First-principles data

compound	symmetry	theory	result	lab value
AgZnIn	P4/nmm	DFT (r2SCAN)	ρλ figure of merit along the worst transport axis 21.1 ×10⁻¹⁶ Ω m²	-
orthorhombic CIF3 (trifluoroiodomethane)	Cmce, orthorhombic	r2SCAN+rVV10	effective mass of electrons 7.30 m_0	-
tetragonal intermetallic TiNi5Ga2	I4/mmm, tetragonal	DFT (r2SCAN)	density of states at the Fermi level 0.28 per eV per atom	-
orthorhombic copper(II) selenide	-	DFT (r2SCAN)	Cu 3d PDOS per atom integrated over occupied states 9.7; Cu 3d-band center vs. E_F (occupied states) -2.28 eV; Se 4p PDOS per atom integrated over occupied states 4.6; Se 4p-band center vs. E_F (occupied states) -3.82 eV	-
orthorhombic calcium silicide (Ca3Si)	Pnma, orthorhombic	DFT (r2SCAN)	stiffness coefficient c44 19.7 GPa; stiffness coefficient c55 23.0 GPa; stiffness coefficient c66 29.0 GPa	-
AgMnS2	P63/mmc	DFT (r2SCAN)	d_NN(Ag–S) 2.36 Å; d_NN(Mn–S) 2.44 Å	-
tetragonal NaHgPS4	I-4, tetragonal	r2SCAN+rVV10	valence-band separation E_v1 − E_v2 0.24 eV	-
monoclinic intermetallic Hf2Ru3Ga2	C2/m, monoclinic	DFT (r2SCAN)	average Hf Bader charge 1.62 e; average Ru Bader charge -1.12 e; average Ga Bader charge 0.06 e	-
monoclinic lithium rhodium plutonium sulfide (Li3Rh2PuS6)	C2/m, monoclinic	DFT (r2SCAN)	magnetic moment per atom 0.0 Bohr magnetons per atom	-
orthorhombic hafnium zirconium rhodium silicide (Hf2ZrRh4Si4)	Immm, orthorhombic	DFT (r2SCAN)	ρλ figure of merit along the worst transport axis 28.8 ×10⁻¹⁶ Ω m²	-
monoclinic C9H17NO6	P21, monoclinic	r2SCAN+rVV10	principal component of the electric field gradient at the nitrogen site 2.56 ×10²¹ V/m²; N quadrupolar asymmetry parameter η_Q 0.92; magnitude of C_Q(N) 1.27 MHz; highest N NQR frequency 1.24 MHz	-
orthorhombic manganese chromium neptunium oxide (Mn2CrNpO8)	Cmm2, orthorhombic	r2SCAN+U	d_NN(Mn–O) 1.85 Å; d_NN(Cr–O) 1.92 Å; d_NN(Np–O) 2.01 Å	-
rhombohedral Bi2Po2S	R-3m, rhombohedral	hybrid DFT (HSE06)	calculated smallest direct band-gap energy E_g,dir 0.32 eV; calculated E_g (with SOC) 0.00 eV	-
monoclinic rubidium protactinium uranium selenide (Rb2PaUSe4)	P2/m, monoclinic	r2SCAN+rVV10	E_f -1.6 eV per atom	-
rhombohedral cesium lanthanum plutonium oxide (Cs4La3PuO8)	R-3m, rhombohedral	DFT (r2SCAN)	separation of the two highest valence bands in the VBM spin channel 0.11 eV; energy separation between the spin-up and spin-down valence-band maxima 2.87 eV	-
Rb2U2SnSe6	C2/m	r2SCAN+rVV10	average Rb Bader charge 0.81 e; average U Bader charge 1.95 e; average Sn Bader charge 0.96 e; average Se Bader charge -1.08 e	-
hexagonal intermetallic SrMg3Zn2	P6/mmm, hexagonal	DFT (r2SCAN)	average Sr Bader charge 1.31 e; average Mg Bader charge 1.14 e; average Zn Bader charge -2.36 e	-
orthorhombic ordered Zr0.5Ti0.5Si	Pmn21, orthorhombic	DFT (r2SCAN)	Zr 4d PDOS per atom integrated over occupied states 3.3; Zr 4d-band center vs. E_F (occupied states) -2.40 eV; Ti 3d PDOS per atom integrated over occupied states 3.1; Ti 3d-band center vs. E_F (occupied states) -1.93 eV; Si 3p PDOS per atom integrated over occupied states 2.9; Si 3p-band center vs. E_F (occupied states) -3.85 eV	-
tetragonal intermetallic Ca2RuIr3Ga4	P-4m2, tetragonal	DFT (r2SCAN)	average Ca Bader charge 1.45 e; average Ru Bader charge -0.58 e; average Ir Bader charge -1.35 e; average Ga Bader charge 0.43 e	-
rhombohedral potassium cerium sulfide (K4Ce3S8)	R-3m, rhombohedral	hybrid DFT (HSE06)	calculated smallest direct band-gap energy E_g,dir 2.19 eV; calculated E_g (with SOC) 2.00 eV; calculated smallest direct gap including spin–orbit coupling (SOC) 2.09 eV	-
monoclinic cesium silver uranium selenide (Cs2Ag2USe4)	C2/m, monoclinic	r2SCAN+rVV10	magnetic moment per atom 0.0 Bohr magnetons per atom	-
UCo2Si2	I4/mmm	DFT (r2SCAN)	E_f -0.6 eV per atom	-
monoclinic rubidium sodium neptunium sulfide (Rb2NaNp3S8)	Pc, monoclinic	r2SCAN+rVV10	volume magnetization μ_0M 0.22 T	-
Sc5In4Ga	P4/mmm	DFT (r2SCAN)	d_NN(Sc–Ga) 2.93 Å; d_NN(Sc–In) 3.13 Å	-
orthorhombic intermetallic Y6Ag5Zn	Cmmm, orthorhombic	DFT (r2SCAN)	density of states at the Fermi level 0.54 per eV per atom	-
triclinic Ag2Bi2S3Cl2	P-1, triclinic	r2SCAN shifted to the HSE06 gap with spin–orbit coupling	n_∞ 2.69; high-frequency relative permittivity 7.21; n(589 nm) 3.01; optical anisotropy Δn in the long-wavelength limit 0.218; birefringence at 589 nm 0.350; direct absorption onset at α = 1 μm⁻¹ 2.34 eV	-
triclinic FeGaO3 (gallium ferrite)	P1, triclinic	hybrid DFT (HSE06)	calculated smallest direct band-gap energy E_g,dir 3.58 eV	FeGaO3 (rhombohedral, R3c): band gap 2.26 eV (film, nanostructure, UV-vis absorption)
monoclinic calcium germanide (Ca5Ge4)	C2/m, monoclinic	DFT (r2SCAN)	density of states at the Fermi level 0.27 per eV per atom	-
Pb5MnS6	C2/m	r2SCAN+rVV10	electron DOS mass m_de 0.43 m_0; effective density of states in the conduction band at 300 K 7.1e+18 cm⁻³; CB1–CB2 separation within the CBM spin channel 0.66 eV; m_h* 0.58 m_0; density of states effective mass of holes 1.4 m_0; hole effective density of states (Nv) at 300 K 4.1e+19 cm⁻³	-
tetragonal intermetallic SrCdBi2	I4/mmm, tetragonal	r2SCAN+rVV10	unscreened Drude plasma frequency ħω_p 4.30 eV; minimum principal-axis bare plasma energy ħω_p,min 0.85 eV; ħω of the lowest plasmon 11.96 eV; percentage of solar radiation absorbed by an opaque slab 49 %; daylight transmission at 10 nm thickness 25 %; hyperbolic bandwidth 1.02 eV	-
orthorhombic intermetallic La6Cu5Au	Immm, orthorhombic	DFT (r2SCAN)	hyperbolic bandwidth 0.00 eV; mean ε2 over 800–2500 nm (interband only, no Drude term) 21	-
Cs2U3O8(TeO3)2	P-1	hybrid DFT (HSE06)	calculated smallest direct band-gap energy E_g,dir 4.04 eV; calculated E_g (with SOC) 3.57 eV; calculated smallest direct gap including spin–orbit coupling (SOC) 3.69 eV	-